GGA-PBEsol gives the LaSi2TaO8(1 0 0) surface (I-4m2, tetragonal) (6.9-Å-thick slab) an ionization potential of 7.3 eV.
GGA-PBE gives a two-dimensional structure of Mo3SeS2Te3 (remark: doubtful) an ionization potential of 5.4 eV.
PW91 predicts that the (001) surface of rock-salt YN (Fm-3m) (22.1 Å film) has an ionization potential of 3.3 eV.
GGA-PBE predicts that the (11-20) surface of BaSrF4 (R-3m) (4.3 Å film) has an ionization potential of 6.9 eV.
r²SCAN gives the (010) surface of HfTiS4 (Pc) (6.2 Å film) an ionization potential of 6.9 eV.
GGA-PBEsol gives the zinc-blende copper(I) chloride(1 1 0) surface (7.5-Å-thick slab) an ionization potential of 5.3 eV.
LDA gives the scandium aluminate(11-20) surface (R3c, rhombohedral) (7.6-Å-thick slab) an ionization potential of 7.0 eV.
GGA-PBEsol gives a two-dimensional structure of cadmium chloride an ionization potential of 7.9 eV.
GGA-PBEsol gives the ordered Ge0.75Si0.25(1 0 0) surface (C2/m, monoclinic) (6.5-Å-thick slab passivated with hydrogen) an ionization potential of 4.7 eV.
GGA-PBE gives the hexagonal tungsten trioxide(11-20) surface (P6/mmm, hexagonal) (12.4-Å-thick slab) an ionization potential of 6.2 eV.
revPBE gives the ordered Sc0.5Al0.5N(0 1 0) surface (C2/m, monoclinic) (4.5-Å-thick slab) an ionization potential of 3.4 eV.
LDA predicts that the Pb3SSe2(0 0 1) surface (Immm, orthorhombic) (12.8-Å-thick slab) has an ionization potential of 4.9 eV.
LDA gives the (10-10) surface of 6H-ZnS (P63mc) (7.7 Å film) an ionization potential of 5.0 eV. As measured, ZnS (phase not stated) has an ionisation energy of 7.5 eV.
RPBE predicts that a (11-20)-cut slab of ordered Sc0.5In0.5N (thickness t ≈ 7 Å) has an ionization potential of 4.5 eV.
r²SCAN gives a two-dimensional structure of tantalum iridium telluride an ionization potential of 4.5 eV.
GGA-PBE predicts that the CaMgS2(10-10) surface (R-3m, rhombohedral) (6.7-Å-thick slab) has an ionization potential of 5.1 eV.
WC gives the sodium sulfate-V(0 1 0) surface (4.8-Å-thick slab) an ionization potential of 6.1 eV.
PBE+D3(BJ) gives a two-dimensional structure of germanium disulfide (P42/nmc, tetragonal) (2-layer slab) an ionization potential of 5.6 eV.
PBE+D3(BJ) gives a (1 1 0) slab of sinoite (disilicon dinitride oxide) (4.7-Å-thick slab) an ionization potential of 6.6 eV.
GGA-PBE predicts that the rock-salt potassium iodide(0 0 1) surface (7.0-Å-thick slab) has an ionization potential of 5.8 eV. As measured, KI (Fm-3m) has an ionisation energy of 7.3 eV (photoemission threshold).
PBE+D3(BJ) predicts that a two-dimensional structure of gallium telluride has an ionization potential of 5.3 eV.
HSE06@PBE gives the MgTaNbO6(1 0 0) surface (P-421m, tetragonal) (9.5-Å-thick slab) an ionization potential of 9.2 eV.
GGA-PBE predicts that the (111) surface of Cs2SnI6 (Fm-3m) (13.9 Å film) has an ionization potential of 5.7 eV. In experiments on Cs2SnI6 (Fm-3m), the ionisation energy is 5.94 eV (powder, 300 K, UPS).
optB88-vdW predicts that a two-dimensional structure of boron nitride (P-6m2, hexagonal) (2-layer slab) (remark: doubtful) has an ionization potential of 6.1 eV.